DFT results

Measurements on GaZr2 (I4/mcm) find a volume of 20.39 Å³/atom (diffraction). Within DFT (PBEsol), GaZr2 [P6_3/mmc] is found to have an average volume per atom of 19 A^3/atom. Ga2Rh2La [P4/nmm] was studied in r2SCAN+rVV10, where its formation enthalpy equals -0.9 eV atom⁻¹. In3Pa [Pm-3m] was studied in DFT (r2SCAN), where its average volume per atom equals 25 A^3/atom. Within DFT (r2SCAN), Au2NaKH6 [P4/m] is found to have a magnetization M of 0.0 Bohr magnetons per atom. Within hybrid DFT (HSE06), TlLiSe [P4/nmm] is found to have a computed E_gap of 1.3 eV. Sn2BaTe2S [Imm2] was studied in DFT (r2SCAN), where its formation enthalpy equals -0.9 eV atom⁻¹. CsGeIO6 [P312] was studied in G0W0 from r2SCAN (with r2SCAN's spin-orbit coupling added), where its minimum vertical band gap from one-shot GW with spin-orbit coupling equals 5.76 eV and its computed energy difference between the lowest direct and fundamental quasiparticle gaps (G₀W₀ including spin–orbit coupling) equals 0.13 eV. ZnAgTlTe2 [I-4m2] was studied in r2SCAN+rVV10, where its formation enthalpy equals -0.3 eV atom⁻¹. Within rev-vdW-DF2, Li2ZnF4 [I-42m] is found to have an average volume per atom of 13 A^3/atom. Sr6PdPt [P312] (wavelength: 633, thickness: 10) was studied in DFT (PBE), where its lowest principal plasma energy equals 1.67 eV, its reflectance at 633 nm equals 60 %, its −Re(ε)/Im(ε) at a wavelength of 633 nm equals 0.86, its CIE 1976 lightness (L*) equals 79, its CIE a* equals -1 and its CIE b* equals 15. Pb2IBr2Cl [Pmc21] was studied in optB88-vdW, where its magnetization M equals 0.0 Bohr magnetons per atom. AlCaAs [I4/mmm] was studied in DFT (PBEsol), where its computed E_gap equals 0.0 eV. Within a learned potential, harmonic, on a structure that the potential relaxed and DFT didn't, NbSrKO4 [P4/nmm] is found to have a lowest Γ-point optical phonon frequency from a machine-learned potential (negative if imaginary) of 33 cm⁻¹, an ω_max(Γ) (MLIP, no LO-TO splitting) of 816 cm⁻¹, a lowest cell-doubling zone-boundary phonon frequency (MLIP, imaginary modes shown as negative) of 22 cm⁻¹, an imaginary soft-mode frequency from an ML potential (most negative value, 0 if none) of 0 cm⁻¹, a phonon ω_max (MLIP) of 899 cm⁻¹ and a MLIP-predicted mean phonon wavenumber of 297 cm⁻¹. Within hybrid DFT (HSE06), HgTh2N2Te2 [P-4m2] is found to have a formation enthalpy of -1.5 eV atom⁻¹. Within DFT (r2SCAN), Sn4Rh [P3_121] is found to have an average volume per atom of 23 A^3/atom. ZrRa2Se4 [Pbam] was studied in DFT (r2SCAN), where its optical dielectric constant equals 6.41. AlTcHf2 [Fm-3m] was studied in phonons alone in PBEsol, at 300 K, where its electron mean free path λ (300 K) equals 6.0 nm. Within DFT (r2SCAN), Ir3Rh2Sr2B4 [F222] is found to have a mass per unit volume of 10.46 g/cm3, an atomization energy per atom of 6.13 eV atom⁻¹ and a DOS at E_F of 0.423 per eV per atom. Ga2InLuO6 [P-1] was studied in DFT (r2SCAN), where its average volume per atom equals 13 A^3/atom. Within hybrid DFT (HSE06), CrSI [P4_2/mmc] is found to have a computed E_gap of 0.9 eV. dinickel boride [Fm-3m] was studied in DFT (r2SCAN), where its 300 K resistivity of 8-nm-wide square nanowires calculated with the r²SCAN functional equals 20.4 μΩ cm. Within r2SCAN, static, by perturbation theory, Be3SrO4 [P-62c] is found to have a powder-averaged static SHG coefficient of 0.55 pm/V and a maximum static SHG coefficient for parallel polarizations of 0.79 pm/V. Li3GeS2Cl [P2_1/m] was studied in DFT (r2SCAN), where its magnetization M equals 0.0 Bohr magnetons per atom. Within DFT (PBEsol), Pd2LaSi2 [I4/mmm] is found to have a formation enthalpy of -1.0 eV atom⁻¹. Pb2Fe(CN)6 [P-3] was studied in DFT (r2SCAN), where its optical dielectric constant equals 4.00. BiCd4O10B3 [Cm] was studied in hybrid DFT (HSE06), where its computed min. direct gap equals 4.17 eV, its mass per unit volume equals 6.39 g/cm3 and its E_hull (compound itself excluded from the hull) equals 7 meV per atom. Zn3CuNaTe4 [P6_3mc] was studied in the Wannier-Mott model (on r2SCAN's masses and permittivity), where its a_exc (Wannier-Mott) equals 51.7 Å and its exciton binding energy in the hydrogenic Wannier model equals 0.017 eV. Cs2H2S [Amm2] was studied in DFT (r2SCAN), where its formation enthalpy equals -0.6 eV atom⁻¹. Experimentally, Cu3P (Cu3As type, hexagonal) has a density of 7.15 g/cm³. Within DFT (r2SCAN), tricopper phosphide [Pm-3m] is found to have a mass per unit volume of 4.50 g/cm3, an E_hull (compound itself excluded from the hull) of 355 meV per atom and an atomization energy per atom of 3.50 eV atom⁻¹. Within r2SCAN+rVV10, Cs3Ge3SbCl12 [R3m] is found to have a max. k_t² of 10.3 %, a maximum longitudinal piezoelectric coefficient d_33 of 20.2 pC/N, an e_33,max of 0.57 C m⁻², a maximum effective transverse piezoelectric coefficient e31,f of 0.20 C m⁻², a g_33,max of 185.8 mV m/N and a max. harvester FoM e31,f²/ε of 0.4 GPa. Within DFT (r2SCAN), scandium(II) oxide [Pm-3m] is found to have a mass per unit volume of 3.79 g/cm3, an atomization energy per atom of 6.21 eV atom⁻¹ and a DOS at E_F of 0.365 per eV per atom. Within r2SCAN+rVV10, Bi2TeSeS [R3m] is found to have a static dielectric constant of 63.